Simulation summary

At the PBE0 level, Pb2SeTe [P1] shows a calculated widest gap near the Fermi level of 1.701 eV and a calculated gap between filled and empty levels of 1.701 eV. In experiments on PbSe0.5Te0.5 (alloy, Fm-3m), the band gap is 0.3 eV (300 K, optical gap).
At the PW91 level, Na1 P1 Sn1 [P63mc] shows a calculated widest gap near the Fermi level of 0.557 eV and a calculated gap between filled and empty levels of 0.557 eV. Experiment gives Na1 P1 Sn1 (P63mc) a band gap of 0.95 eV (powder, diffuse reflectance).
According to r2SCAN, Cu3 In2 O6 Sc1 [C2/m] has a calculated widest gap near the Fermi level of 1.401 eV and a calculated gap between filled and empty levels of 1.401 eV.
According to HSE06@PBE, ordered HfGe0.5Si0.5O4 [I-4] has a calculated widest gap near the Fermi level of 6.542 eV and a calculated gap between filled and empty levels of 6.542 eV.
At the PBE level, ordered Ga1.5Al0.5O3 [Cm] shows a calculated widest gap near the Fermi level of 2.486 eV and a calculated gap between filled and empty levels of 2.486 eV. In experiments on Ga1.5Al0.5O3 (alloy, monoclinic beta, C2/m), the band gap is 5.15 eV (film, XPS energy loss onset).
According to HSE06, a N atom occupying an O lattice site (NO) (3-fold site) in Cr1 Na2 O4 [Cmcm] (12.5% N substitution) (remark: doubtful) has a calculated widest gap near the Fermi level of 1.697 eV.
According to HSE06@PBE, a W atom occupying a Mo lattice site (WMo) in I1 K3 Mo2 O7 [P63/mmc] (1/4 substitution) has a calculated widest gap near the Fermi level of 4.181 eV and a calculated gap between filled and empty levels of 4.181 eV.
According to HSE06@PBE, ordered Sr0.5Ca0.5F2 [P4/mmm] has a calculated widest gap near the Fermi level of 8.889 eV and a calculated gap between filled and empty levels of 8.889 eV.
According to HSE03, a neutral As vacancy defect (VAs) (site 3 of 3) in Al7 As3 P4 [R3m] (calculated in a cell of 42 atoms) has a calculated widest gap near the Fermi level of 0.673 eV and a calculated gap between filled and empty levels of 0.000 eV.
According to HSE06@PBE, a Si atom occupying a Ge lattice site (SiGe) in Ba1 Ge1 Hg1 Se4 [Ama2] (1/4 substitution) has a calculated widest gap near the Fermi level of 2.201 eV and a calculated gap between filled and empty levels of 2.201 eV. In experiments on undoped Ba1 Ge1 Hg1 Se4 (Ama2), the band gap is 2.49 eV (powder).
According to PBEsol, a P atom occupying a Se lattice site (PSe) in ordered ZnS0.5Se0.5 [R3m] (1/7 substitution) has a calculated widest gap near the Fermi level of 1.371 eV and a calculated gap between filled and empty levels of 0.000 eV.
According to r2SCANh, a Co atom occupying an Ag lattice site (CoAg) (next to 3 F and 2 N) in Ag2 F3 N3 Nb2 [C2] (25% Co substitution) has a calculated widest gap near the Fermi level of 1.255 eV, a calculated gap between filled and empty levels of 1.255 eV, a net spin moment of the cell of 2 μB and a largest spin moment on one atom of 1.810 μB.
According to r2SCAN+rVV10, a Co atom occupying a Ni lattice site (CoNi) in calcite-type NiCO3 (1/8 substitution) has a calculated widest gap near the Fermi level of 1.799 eV and a calculated gap between filled and empty levels of 1.799 eV.
According to LDA, W2S3Se [P3m1] has a calculated widest gap near the Fermi level of 0.890 eV and a calculated gap between filled and empty levels of 0.890 eV.
According to PBE+D3(BJ), a neutral Se-on-S antisite defect (SeS) (site 4 of 7) in Hf1 S7 Se1 Sn3 [P3m1] (calculated in a cell of 36 atoms) has a calculated widest gap near the Fermi level of 0.628 eV and a calculated gap between filled and empty levels of 0.628 eV.
According to LDA, ordered W0.25Mo0.75S2 [Imm2] has a calculated widest gap near the Fermi level of 0.822 eV and a calculated gap between filled and empty levels of 0.822 eV.
According to LDA, a neutral Zn vacancy defect (VZn) (site 1 of 3) in ordered Mg0.5Zn0.5O [P3m1] (calculated in a cell of 36 atoms) (remark: doubtful: the moment doesn't fit the electron count, so bands are partly filled on this k-mesh) has a calculated widest gap near the Fermi level of 1.747 eV and a calculated gap between filled and empty levels of 0.000 eV. When Mg0.5Zn0.5O (alloy, P63mc) is measured, the band gap is 4.5 eV (film).
According to PBEsol, a neutral Sn-on-Si antisite defect (SnSi) in ordered Sn0.5Si0.5O2 [Cmmm] (+1% biaxial strain in the (001) plane ({001} in the parent tetragonal cell), 24-atom supercell) has a calculated widest gap near the Fermi level of 2.182 eV and a calculated gap between filled and empty levels of 2.182 eV.
At the HSE03 level, Ba1 I1 O2 Sc1 [C2/c] shows a calculated widest gap near the Fermi level of 3.950 eV and a calculated gap between filled and empty levels of 3.950 eV.
According to PBE, an As atom occupying a C lattice site (AsC) (site 3 of 10) in C2 Si1 Ti1 [Cm] (1/20 substitution) has a calculated widest gap near the Fermi level of 0.535 eV and a calculated gap between filled and empty levels of 0.000 eV.
According to PBE, C1 Ca1 F1 K1 O3 [P-6m2] has a calculated widest gap near the Fermi level of 4.350 eV and a calculated gap between filled and empty levels of 4.350 eV.
According to HSE06, a neutral Bi vacancy (site 2 of 3) in ScGeBi3Te7 [P3m1] (36-atom cell) has a calculated widest gap near the Fermi level of 0.895 eV, a calculated gap between filled and empty levels of 0.000 eV, a net spin moment of the cell of 1 μB and a largest spin moment on one atom of 0.168 μB.
At the r2SCAN level, Ta substituting for Nb in rhombohedral KNbO3 [R3m] (1 in 7) shows a calculated widest gap near the Fermi level of 2.779 eV and a calculated gap between filled and empty levels of 2.779 eV.
According to HSE06@PBE, Bi1 Br9 Cs3 Sb1 [P3m1] has a calculated widest gap near the Fermi level of 2.963 eV and a calculated gap between filled and empty levels of 2.963 eV.
According to PBEsol, a neutral Se vacancy defect (VSe) (next to 3 In) in a sheet of ordered In0.5Ga0.5Se (+2% in-plane biaxial strain, 36-atom supercell) has a calculated widest gap near the Fermi level of 0.903 eV and a calculated gap between filled and empty levels of 0.903 eV.
According to HSE06, a Se atom occupying a Br lattice site (SeBr) in Br2 P1 Pb2 Rb1 [P-6m2] (12.5% Se substitution) (remark: doubtful) has a calculated widest gap near the Fermi level of 0.678 eV, a net spin moment of the cell of 0.500 μB and a largest spin moment on one atom of 0.070 μB.
According to r2SCAN, a neutral Li interstitial (Li_i) in ordered Mg0.5Cd0.5GaAlO4 [Imm2] (calculated in a cell of 28 atoms) has a calculated widest gap near the Fermi level of 3.285 eV and a calculated gap between filled and empty levels of 0.000 eV.
At the HSE06@PBE level, matlockite-type BaFCl [P4/nmm] shows a calculated widest gap near the Fermi level of 6.860 eV and a calculated gap between filled and empty levels of 6.860 eV.
At the HSE06@PBE level, ordered AlP0.25As0.5Sb0.25 [P-42m] shows a calculated widest gap near the Fermi level of 1.271 eV and a calculated gap between filled and empty levels of 1.271 eV.
According to r2SCAN, a neutral Ti-on-Zr antisite defect (TiZr) in ordered Hf0.25Ti0.25Zr0.5O2 [I-42m] (calculated in a cell of 48 atoms) has a calculated widest gap near the Fermi level of 3.561 eV and a calculated gap between filled and empty levels of 3.561 eV.
According to HSE06@PBE, a neutral In vacancy defect (VIn) (site 1 of 2) in Al1 Ga1 In1 N3 [Cm] (calculated in a cell of 24 atoms) has a calculated widest gap near the Fermi level of 1.289 eV, a calculated gap between filled and empty levels of 1.289 eV, a net spin moment of the cell of 3 μB and a largest spin moment on one atom of 0.274 μB.
At the PBE level, a B atom occupying a Si lattice site (BSi) (site 3 of 5) in 15R-SiC [R3m] (1/20 substitution) shows a calculated widest gap near the Fermi level of 1.907 eV and a calculated gap between filled and empty levels of 0.000 eV. Measurements on undoped SiC (15R, R3m) find a band gap of 3.0 eV (indirect).